InAlAsSb in Pmm2 / DFT-r2SCAN / volume 29 Å³ per atom
Al3Bi2Ga2P3 in Imm2 / PET-OMAD-S (machine-learned potential) / volume 24 Å³ per atom
lithium cadmium gallium sulfide LiCd2GaS4 in I-42m, (001) plane strained biaxially by -3% / DFT-HSE06 / volume 22 Å³ per atom
Sc-Zn-Sn compound Sc3Zn2Sn in P4/mmm / r²SCAN+SOC / volume 20 Å³ per atom
Lu in P63/mmc, +2% biaxial strain in the (11-20) plane / MS2 / volume 29 Å³ per atom; vs lab value: unstrained Lu (P63/mmc): volume 29.69 Å³/atom (diffraction)
As3GaIn3Sb in Cm / DFT-PBEsol / volume 28 Å³ per atom
Co-Al compound CoAl3 in P6_3/mmc / MS-B86bl / volume 14 Å³ per atom
nickel disulfide in Pnnm / DFT (LDA) / volume 14 Å³ per atom; vs lab value: NiS2 (Pa-3): volume 15.24 Å³/atom (135 K, diffraction)
Mg-Ru-In compound Mg2RuIn in P6_3/mmc / DFT-r2SCAN / volume 19 Å³ per atom
InBiS2 in C2/m, at 2 GPa / DFT-r2SCAN / volume 25 Å³ per atom
BSi2Ta6 in P-62m / DFT-PBEsol / volume 15 Å³ per atom
delafossite CuGaO2 in R-3m, at 7.5 GPa / DFT-r2SCAN / volume 10 Å³ per atom; vs lab value: CuGaO2 (R-3m) at ambient pressure: volume 11.32 Å³/atom (diffraction)
γ′-Ni3Ti / DFT-r2SCAN / volume 11 Å³ per atom; vs lab value: Ni3Ti (P63/mmc): volume 11.67 Å³/atom (diffraction)
lithium iridium selenide LiIrSe2 in P-3m1 / DFT-PBEsol / volume 18 Å³ per atom
HTeY in P-6m2, ε_[0001] = -3.6%, uniaxial / MS-PBEl / volume 19 Å³ per atom
Al2GaN2Sb in Cm / PET-MAD-S 1.6 (machine-learned potential) / volume 15 Å³ per atom
MgHgTe2 in P-4m2, +1% biaxial strain in the (001) plane / BLYP / volume 38 Å³ per atom
Nb-Ga-Al compound Nb2GaAl3 in R-3m / PET-MAD-S 1.6 (machine-learned potential) / volume 15 Å³ per atom
titanium copper zinc germanide TiCuZnGe in Pmmm / optB88-vdW / volume 14 Å³ per atom
rock-salt AgCl in Fm-3m / r²SCAN+D3(BJ) / volume 21 Å³ per atom; vs lab value: volume 21.33 Å³/atom (diffraction)
Ag2AlBSe4 in I-4 / DFT-PBEsol / volume 21 Å³ per atom
potassium mercury gallium telluride KHg2GaTe4 in I-42m / DFT-r2SCAN / volume 36 Å³ per atom
Na4H2ClBr in P2/m, at 6 GPa / PET-OMAD-S (machine-learned potential) / volume 16 Å³ per atom
As3In4P in Pm / DFT (LDA) / volume 27 Å³ per atom